Calculated properties

Calculations on the (001) surface of NiCoB<sub>2</sub> (space group P2<sub>1</sub>/m, #11) (slab thickness = 16.0 Å) with LDA yield a theoretical band gap of 0.00 eV.

With PBE, we obtain for YScAl<sub>3</sub>N<sub>5</sub> (space group Imm2, #44) a theoretical band gap of 1.07 eV.

Calculations on the (11-20) surface of LiAgCl2 (space group R3m) (4.0 Å film) with HSE06 yield a theoretical band gap of 4.76 eV.

Experimentally, S (Fddd) has a band gap of 2.6 eV (300 K). With LDA, we obtain for sulfur (space group P3<sub>2</sub>21, #154) a theoretical band gap of 1.40 eV.

With r2SCAN, we obtain for the (10-10) surface of In<sub>3</sub>AsSb<sub>2</sub> (space group P-3m1, #164) (slab thickness = 14.2 Å) a theoretical band gap of 0.00 eV.

With vdW-DF2, we obtain for the (11-20) surface of Li<sub>2</sub>ZrMoO<sub>6</sub> (space group R-3, #148) (slab thickness = 5.1 Å) a theoretical band gap of 3.39 eV.

With PW91, we obtain for a (0001)-oriented film of cobalt (around 12 angstroms thick, outermost cobalt swapped out for ruthenium) a theoretical band gap of 0.00 eV.

Calculations on Pt6CoPdSi8 (space group Pm) with r2SCAN yield a theoretical band gap of 0.00 eV.

In experiments on bulk BN (hexagonal (h-BN), P63/mmc), the band gap is 5.8 eV (reflection). With PBE, we obtain for the (11-20) surface of w-boron nitride (space group P6<sub>3</sub>mc, #186) (slab thickness = 6.4 Å) a theoretical band gap of 3.63 eV.

In the lab, bulk Sb2S3 (orthorhombic stibnite, Pnma) shows a band gap of 1.7 eV (single crystal, optical absorption). With r2SCAN+rVV10, we obtain for a two-dimensional crystal of antimony trisulfide (space group R-3m, #166) (1-layer) a theoretical band gap of 0.96 eV.

Calculations on LaSc<sub>4</sub>AlN<sub>6</sub> (space group C2/m, #12) with r2SCAN yield a theoretical band gap of 0.78 eV.

In the lab, CdTe (F-43m) shows a band gap of 1.5 eV (zinc blende). Calculations on cadmium telluride with LAK yield a theoretical band gap of 1.28 eV.